{"formula": "SrPbRu2O6", "sg": "Amm2, #38", "xc": "MACE-MPA-0 (machine-learned potential)", "lowest zone-centre optic mode frequency (negative when imaginary) [cm-1]": 45.56}
{"formula": "TiTaAl4", "sg": "Imma, #74", "case": "(100) biaxial strain, ε = +1.6%", "xc": "SevenNet-0 (machine-learned potential)", "atomic volume [Å^3/atom]": 16.3}
{"formula": "Ag3In3Bi2", "sg": "Pm", "case": "at 4.5 GPa", "xc": "r²SCAN", "atomic volume [Å^3/atom]": 22.9}
{"formula": "GaB4N5", "sg": "R3m, #160", "xc": "GFN1-xTB (tight binding)", "elastic stiffness c13 [GPa]": 123.5, "elastic stiffness c33 [GPa]": 625.8, "elastic stiffness c44 [GPa]": 187.0, "isotropic Poisson ratio (VRH)": 0.202, "empirical-model Hv [GPa]": 32.72, "speed of sound (longitudinal, polycrystalline) [km/s]": 11.54}
{"formula": "V2MoNiSi2", "sg": "R3m, #160", "xc": "GGA-PBEsol", "heat of formation [eV atom⁻¹]": -0.15}
{"formula": "α-silver difluoride", "sg": "Pbca, #61", "case": "(001) biaxial strain, ε = +1%", "xc": "optB88-vdW", "remark": "doubtful: the cell may not be fully relaxed", "atomic volume [Å^3/atom]": 14.3, "lab value": "unstrained AgF2 (Pbca): volume = 13.80 Å³/atom (diffraction)"}
{"formula": "Ge3Si5", "sg": "Pmm2, #25", "case": "(001) biaxial strain, ε = +4.5%", "xc": "SevenNet-0 (machine-learned potential)", "atomic volume [Å^3/atom]": 22.5}
{"formula": "Pt5SSe6Te3", "sg": "P3m1, #156", "xc": "optB88-vdW", "average DOS within approximately ±0.4 eV of the Fermi level [states/eV per atom]": 0.345}
{"formula": "Cd5S4Se", "sg": "R3m, #160", "xc": "GGA-PBE", "atomic volume [Å^3/atom]": 26.8}
{"formula": "Cu3Pd5", "sg": "I4/mmm, #139", "xc": "GGA-PBE", "atomic volume [Å^3/atom]": 14.2}
{"formula": "SbVSe4", "sg": "P-6m2, #187", "xc": "PBE+D3(BJ)", "average DOS within approximately ±0.2 eV of the Fermi level [states/eV per atom]": 0.424, "spin polarization around the Fermi energy [%]": -22.97, "max. atomic spin moment ms [Bohr magnetons]": 0.981}
{"formula": "NiClI", "case": "sheet, +1.2% biaxial strain in its plane", "xc": "GGA-PBEsol", "remark": "doubtful", "electron affinity [eV]": 4.79}